Calculations on hexagonal K<sub>3</sub>Sb in P6<sub>3</sub>/mmc with PET-OMAD-S (machine-learned potential) yield a cell volume per atom of 41.7 Å^3/atom. Experiment gives it a volume of 42.02 Å³/atom (diffraction). Calculations on calcite-type AlBO<sub>3</sub> in R-3c (+3% (0001) biaxial strain) with vdW-DF-C09 yield a cell volume per atom of 8.3 Å^3/atom. Experiment gives unstrained AlBO3 (R-3c) a volume of 7.91 Å³/atom (diffraction). Calculations on tetragonal Ti<sub>2</sub>MoN<sub>3</sub> in I4/mmm with LAK yield a cell volume per atom of 10.0 Å^3/atom. Calculations on tetragonal Sr<sub>3</sub>Zr<sub>2</sub>O<sub>7</sub> in I4/mmm with DFT (PBE) yield a cell volume per atom of 15.2 Å^3/atom. Calculations on cubic SrSnO3 in Pm-3m with DFT (PBE) yield a cell volume per atom of 13.8 Å^3/atom. Measurements on SrSnO3 (Pnma) find a volume of 13.13 Å³/atom (diffraction). With DFT-LDA, we obtain for rhombohedral SnMgSeTe in R3m a cell volume per atom of 25.9 Å^3/atom. Calculations on trigonal ScAl<sub>3</sub>O<sub>6</sub> in P-3m1 with PET-MAD-S 1.6 (machine-learned potential) yield a cell volume per atom of 9.7 Å^3/atom. With DFT (PBEsol), we obtain for PbGe2 in P3m1 a cell volume per atom of 27.8 Å^3/atom.